r2SCAN predicts that La2Sn2O7 [Fd-3m] has a ΔH_f of -2.81 eV/atom. In experiments on La2Sn2O7 (Fd-3m), the formation enthalpy is -3091 kJ/mol (drop solution calorimetry with the oxides' enthalpies).
r2SCAN gives LiCuBr2 [I-42d] a magnetic moment of 0.00 μB/atom.
r²SCAN+U predicts that cadmium titanium oxide (CdTiO3) [Pnma] has an atomic volume of 11.0 Å³/atom. As measured, CdTiO3 (Pna21) has a volume of 11.03 Å³/atom (diffraction).
the Wannier-Mott model (on r²SCAN's masses and permittivity) gives CdHSeF [P6cc] a Wannier exciton Bohr radius a_X of 26.7 Å and a Wannier-Mott exciton binding energy of 0.050 eV.
r2SCAN gives strontiofluorite (strontium difluoride) an ε_∞ (r2SCAN) of 2.16. In experiments on it, the electronic permittivity is 2.07 (on a single crystal).
r²SCAN+rVV10 gives Pb4Bi2O7 [Fmm2] an atomic volume of 19.3 Å³/atom.
isotropic Eliashberg theory in PBEsol gives Ac4Bi3Po [Pm-3m] an isotropic Migdal–Eliashberg critical temperature of 0.0 K.
vdW-DF-cx gives ZrICl [P-6m2] an atomic volume of 25.6 Å³/atom.
r²SCAN+U gives LuAc2CoO6 [R-3] a mass per unit volume of 9.87 g/cc.
r²SCAN+rVV10 predicts that CsLiZnS2 [I-4m2] has an atomic volume of 22.6 Å³/atom.
r2SCAN predicts that MgBeIn2Te5 [P3m1] has a ΔH_f of -0.53 eV/atom.
PBEsol gives CoCu [P4/mmm] an intrinsic (phonon-limited) resistivity along the easy transport direction at 300 K of 2.73 μΩ-cm, an average phonon-limited current spin polarization of 89 %, a magnitude of the mean spin polarization P of the phonon-limited conductivity of 89 % and a phonon-limited current spin polarization P, maximized over direction of 93 %.